{"formula": "BaSr2PbO", "sg": "P4/mmm", "xc": "PBE", "energy of formation [eV/atom]": -1.41}
{"formula": "ScInGa2N4", "sg": "Pm", "xc": "PBE", "static permittivity": 12.7}
{"formula": "(010) SrCaSi surface", "sg": "Pnma, no. 62", "case": "9.8 Å thick film", "xc": "PBE", "remark": "doubtful: it includes the strain energy of another functional's geometry", "surface energy [J/m2]": 0.73}
{"formula": "ZrBeSi", "sg": "P6_3/mmc, no. 194", "case": "point defect In_Si, 1 out of 8", "xc": "PET-OMat-S (machine-learned potential)", "substitution energy [eV]": 2.27}
{"formula": "NaCl-type cadmium(II) telluride", "xc": "PBEsol", "volume [Å³/atom]": 26.8, "experimental value": "CdTe (F-43m): volume 34.01 Å³/atom (diffraction)"}
{"formula": "Bi3SbTe6", "sg": "Pm", "case": "sheet, 2 layers", "xc": "r2SCAN+D3(BJ)", "mean electron mass [m_e]": 0.10}
{"formula": "hafnium(III) nitride", "sg": "P6_3/mmc, no. 194", "case": "point defect O_i⁰, -3% biaxial strain in the (0001) plane, 36-atom supercell", "xc": "PBE", "largest shift of a host atom [Å]": 0.261}
{"formula": "B4P3N", "sg": "P-43m, no. 215", "xc": "PBEsol", "volume [Å³/atom]": 10.0}
{"formula": "Ge2HfSi3N8", "sg": "Pm, no. 6", "xc": "PBE", "remark": "doubtful: it includes the strain energy of another functional's geometry", "energy of mixing from GeSi2N4 and GeHf2N4 in the Pm structure [meV/atom]": 76.13}
{"formula": "(11-20) Tl2VCS surface", "sg": "P-6m2, no. 187", "case": "5.1 Å thick film", "xc": "LDA", "work function [eV]": 3.99}
{"formula": "(0001) C40 vanadium disilicide surface", "case": "10.5 Å thick film", "xc": "PBEsol", "density of states within about 0.2 eV of the Fermi level [states/eV per atom]": 0.655, "spin polarisation near the Fermi level [%]": -6.78, "largest spin moment on one atom [μB]": 0.962}
{"formula": "(110) HP3-silicon(IV) sulfide surface", "case": "13.4 Å thick film", "xc": "HSE06", "electron affinity [eV]": 3.99}
{"formula": "(11-20) PbCdSeTe surface", "sg": "R3m, no. 160", "case": "4.4 Å thick film", "xc": "LDA", "remark": "doubtful: it includes the strain energy of another functional's geometry", "surface energy [J/m2]": 0.25}
{"formula": "WMoO6", "sg": "Pmn21", "case": "sheet, 2 layers", "xc": "LDA", "ionization energy [eV]": 9.07}
{"formula": "(001) perovskite cadmium metastannate surface", "case": "11.1 Å thick film", "xc": "LAK", "ionization energy [eV]": 6.94}
{"formula": "potassium bismuth disulfide", "case": "thin (11-20)-oriented layer, ~10 Å thick", "xc": "HSE06@PBE", "ionization energy [eV]": 4.79}